First-principles data

Crystal, Space group, Case, measured, Functional, Remark, Result
Ga2CuLiSe4, I-42m, -, -, r²SCAN, -, heat of formation -0.80 eV/atom
Cs2RbAs, Fm-3m, -, -, r²SCAN, -, lowest Γ-point phonon frequency excluding acoustic modes (imaginary reported as negative) 45.88 1/cm
PtSBr2, P2_1/m, (100) plane strained biaxially by -2%, -, r2SCAN+rVV10, -, ΔE vs. the undeformed cell 4.241 meV/atom; mean in-plane stress σ∥ (positive = tensile) -1.396 GPa
Mo5W3, P4/mmm, -, -, r²SCAN, -, lowest Γ-point phonon frequency excluding acoustic modes (imaginary reported as negative) 73.53 1/cm
Ni3Pt, R-3m, under +1.5% shear between [1-100] and [0001], -, GGA-PBEsol, -, lowest Γ-point phonon frequency excluding acoustic modes (imaginary reported as negative) 74.54 1/cm
Cd3BeSe4, P-43m, -, -, GGA-PBEsol, -, cell volume per atom 24.8 Å^3/atom
ZrRb2Cl6, R-3, "+3.6% biaxial strain in (11-20), no Poisson relaxation", -, PET-MAD-S 1.6+D3(BJ) (machine-learned potential), without LO-TO splitting, top zone-centre optical mode 322 1/cm
ZnV4C2P, P-6m2, with the lattice vectors of V4AlC2P, -, GGA-PBEsol, -, electronic density of states near the Fermi level (within about 0.2 eV) 0.461 states/eV per atom
K2TiNbO6, Fm-3m, -, -, GGA-PBEsol, without LO-TO splitting, top zone-centre optical mode 825 1/cm
β-BeO, -, -, BeO (P63mc): band gap 10.6 eV, HSE, -, theoretical Eg 9.05 eV
KrCl2, P42/mnm, -, -, BEEF-vdW, doubtful, CBM effective mass 1.73 m_e
InS, Pnnm, -, volume 23.29 Å³/atom (diffraction), MACE-MPA-0 (machine-learned potential), -, cell volume per atom 24.9 Å^3/atom
Na3InI3Cl3, P1, -, -, r²SCAN, doubtful, hole eff. mass (directional harmonic avg.) 1.192 m_e
AlSiCN, P3m1, -, -, PBEsol+D3, -, theoretical Eg 3.37 eV
C4N6, Cmce, -, -, CAM-B3LYP, -, theoretical Eg 6.38 eV
TaPt, Cmcm, -, -, r²SCAN, -, electronic density of states near the Fermi level (within about 0.2 eV) 0.808 states/eV per atom; Fermi-surface average of vF 3.313 10⁵ m/s; arithmetic mean of the Voigt and Reuss shear moduli 64.96 GPa; isotropic Young's modulus in the Voigt–Reuss–Hill (VRH) scheme 179.5 GPa; direction-averaged Drude plasma frequency 4.500 eV; direction-averaged ρλ 11.83 10⁻¹⁶ Ω m²
Ag2Sn3, P-3m1, -, -, vdW-DF2, without LO-TO splitting, top zone-centre optical mode 106 1/cm
Ba2PtSe, R-3m, -, -, mBJ, doubtful, hole eff. mass (directional harmonic avg.) 0.452 m_e
PtIr2Ti3, P4/mmm, (001) plane strained biaxially by -2.4%, -, HSE, -, cell volume per atom 14.5 Å^3/atom
RuVHf2, P4/mmm, -, -, GGA-PBEsol, not the ground state, c12 112.8 GPa; c13 119.0 GPa; c33 253.4 GPa; c44 79.52 GPa; largest local spin magnetic moment μ_spin 0.454 μB; direction-averaged Drude plasma frequency 5.585 eV
K2SrTa2O7, I4/mmm, -, -, SCAN+rVV10, -, "theoretical direct gap Eg,dir 2.949 eV"
AlTi, Pmma, -, -, GGA-PBEsol, -, cell volume per atom 15.8 Å^3/atom
HgCd2O3, R-3m, -, -, DFT-LDA, doubtful: it includes the strain energy of another functional's geometry, heat of formation -1.03 eV/atom
Ti3ZrN4O2, Amm2, -, -, GGA-PBEsol, doubtful: it relaxed to a cell whose proportions differ from the given one's by over 8%, εs 27.9
HfVTi2N4, Pmmm, -, -, GGA-PBEsol, without LO-TO splitting, top zone-centre optical mode 610 1/cm
Pd2PtSc, P4/mmm, -, -, MACE-MPA-0 (machine-learned potential), -, bulk modulus B0 154 GPa
Ga3AlPt4Ge4, P-43m, +1% axial strain in the [001] direction, -, HSE, -, electronic density of states near the Fermi level (within about 0.4 eV) 0.256 states/eV per atom; ΔE vs. the undeformed cell 0.300 meV/atom; uniaxial stress σ (positive in tension) 0.552 GPa
alpha-Ti, P6_3/mmc, -, -, GGA-PBEsol, -, product of resistivity and electron mean free path in the ab plane 12.40 10⁻¹⁶ Ω m²; ρλ along the c-axis 9.699 10⁻¹⁶ Ω m²
BaSrBi2S5, Cm, +3.6% shear strain between [100] and [010], -, r²SCAN, without LO-TO splitting, top zone-centre optical mode 278 1/cm
Al2AgLiS4, I-4, -, -, MGGAC, -, "theoretical direct gap Eg,dir 3.954 eV"
PbHgS, P3m1, -, -, GGA-PBEsol, -, bulk modulus B0 27 GPa
Hf2WN, Immm, -, -, GGA-PBEsol, -, cell volume per atom 15.7 Å^3/atom